D022 NbPd3 by DFT-r2SCAN → heat of formation -0.45 eV/atom
molybdenum diphosphide in No. 205 by DFT-r2SCAN → mean atomic volume 18.2 Å³/atom
potassium gold selenide (KAuSe) in No. 63 by BEEF-vdW → heat of formation -0.78 eV/atom
U-Fe-Al compound UFeAl in No. 189 by DFT-PBEsol → near-Fermi-level density of states (DOS, window half-width ≈ 0.2 eV) 1.712 states/eV per atom, spin polarization near E_F 26.10 %, highest spin magnetic moment among all atomic sites 0.672 μB
sodium oxide in No. 227, (111) biaxial strain, ε = -2% by DFT-PBEsol → mean atomic volume 40.2 Å³/atom; vs experiment: unstrained Na2O (Fm-3m): volume 14.25 Å³/atom (diffraction)
GeIn4STe6 in No. 164 by MS0 → calculated electronic band gap 0.00 eV
Mg-Lu compound Mg5Lu in No. 123 by vdW-DF-cx (remark: doubtful: it includes the strain energy of another functional's geometry) → heat of formation -0.01 eV/atom
tungsten cobalt nickel germanide (WCoNi2Ge2) in No. 99 by DFT-r2SCAN → magnetic moment per atom 0.46 Bohr magnetons per atom
thallium potassium indium oxide (TlKIn2O2) in No. 8, at a pressure of 2 GPa by MGGAC → near-Fermi-level density of states (DOS, window half-width ≈ 0.2 eV) 0.087 states/eV per atom
Ba2BiAsO6 in No. 225 by DFT-PBEsol → effective mass of electrons 0.30 m_0
Ti-Mo-Mn compound TiMo2Mn in No. 216 by RPA@PBEsol (remark: doubtful: it includes the strain energy of another functional's geometry) → heat of formation -0.12 eV/atom
antiperovskite Ca3SnO in No. 221, (110) biaxial strain, ε = -0.75% by PBE0 → mean atomic volume 22.2 Å³/atom; vs experiment: unstrained Ca3SnO (Pm-3m): volume 22.59 Å³/atom (diffraction)
Mo-Ni compound MoNi7 in No. 187 by DFT-HSE06 → elastic stiffness coefficient c33 405.1 GPa, elastic stiffness coefficient c44 60.62 GPa, ν_VRH 0.342, longitudinal wave speed c_L in a polycrystal 5.971 km/s, transverse acoustic velocity v_T in polycrystalline form 2.929 km/s, θ_D^el 440.8 K
gallium aluminum antimonide (GaAl4Sb5) in No. 119 by DFT-HSE06 → calculated E_g (direct) 1.522 eV, isotropic shear modulus μ (Hill approximation) 33.43 GPa, isotropic Young's modulus in the Voigt–Reuss–Hill (VRH) scheme 83.56 GPa, elastic stiffness coefficient c11 105.9 GPa, elastic stiffness coefficient c12 21.39 GPa, elastic stiffness coefficient c13 39.73 GPa; vs experiment: Al0.8Ga0.2Sb (alloy, F-43m): band gap 1.49 eV (300 K, cast ingot, p-type 8.6e17 to 2.8e18 cm-3, optical)
TiPt2Se4Te2 in No. 8 by MACE-MPA-0 (machine-learned potential) (remark: doubtful: it includes the strain energy of another functional's geometry) → heat of formation -0.55 eV/atom
TaNO in C2/m, -1.6% biaxial strain in the (100) plane by DFT-HSE06 → calculated E_g (direct) 3.571 eV, energy difference ΔE with respect to the unstrained lattice 8.441 meV/atom, half-trace of the in-plane stress tensor (compression negative) -6.110 GPa; vs experiment: unstrained TaNO (C2/m): smallest direct gap 2.59 eV (powder, optical)
Ni2Cu in P-3m1, +1.5% biaxial strain in the (0001) plane by DFT-PBEsol → mean atomic volume 10.9 Å³/atom
GeIrF6 in No. 148 by DFT-r2SCAN → heat of formation -1.84 eV/atom
yttrium bismuthide in No. 221, fixed ScBi cell by DFT-HSE06 → near-Fermi-level density of states (DOS, window half-width ≈ 0.2 eV) 0.627 states/eV per atom
CBrN in No. 107, at a pressure of 4 GPa by r2SCAN+D3(BJ) → calculated E_g (direct) 4.282 eV
Co-Pd-Ni compound CoPdNi4 in No. 12, uniaxial strain ∥ [100]: -1.5% by DFT-HSE06 (remark: doubtful: the cells may be in different spin or electronic states, so their differences needn't come from the stated change) → magnetic moment per atom 0.92 Bohr magnetons per atom
Al2B2N3As in No. 44 by rev-vdW-DF2 → hole eff. mass (directional harmonic avg.) 0.503 m_0
Ir-Ga-Al compound IrGa2Al6 in No. 189 by PET-OMat-S (machine-learned potential) → isotropic shear modulus μ (Hill approximation) 30.22 GPa, isotropic Young's modulus in the Voigt–Reuss–Hill (VRH) scheme 81.01 GPa, elastic stiffness coefficient c11 147.1 GPa, elastic stiffness coefficient c12 57.72 GPa, elastic stiffness coefficient c13 63.62 GPa, elastic stiffness coefficient c33 105.0 GPa
Sr2NiO2ClI in No. 107 by PET-OMat-S (machine-learned potential) (remark: doubtful: it relaxed to a cell whose proportions differ from the given one's by over 8%) → K_0 31 GPa
sodium chromium hafnium telluride (NaCrHfTe4) in No. 8, moments aligned ferromagnetically by r2SCAN+rVV10 (remark: doubtful: it includes the strain energy of another functional's geometry) → heat of formation -0.81 eV/atom
BiSb7O12 in No. 1 by DFT (LDA) → calculated electronic band gap 2.11 eV
calcium bismuth oxide (CaBi2O6) in No. 162, (10-10) biaxial strain, ε = -0.5% by DFT-HSE06 → mean atomic volume 14.7 Å³/atom
strontium metatantalate in No. 12, (100) biaxial strain, ε = +0.5% by BEEF-vdW → mean atomic volume 15.4 Å³/atom; vs experiment: unstrained SrTa2O6 (Pnma): volume 13.12 Å³/atom (diffraction)
UPt in Cmcm, +3.6% biaxial strain in the (001) plane by PBEsol+SOC (remark: doubtful: a label or description may not fit the structure that was computed) → magnetic moment per atom 0.35 Bohr magnetons per atom; vs experiment: unstrained UPt (CrB type, Cmcm): saturation moment per atom 0.113 μB
rubidium lithium iridium chloride (RbLiIrCl6) in No. 162 by DFT-PBEsol → heat of formation -0.98 eV/atom
tungsten aluminum carbide (W5Al2C3) in No. 166, (11-20) biaxial strain, ε = -4.5% by DFT-PBEsol → mean atomic volume 12.1 Å³/atom
Sc9Al3N2 in P-3m1 by SCAN (remark: doubtful: it includes the strain energy of another functional's geometry) → heat of formation -0.92 eV/atom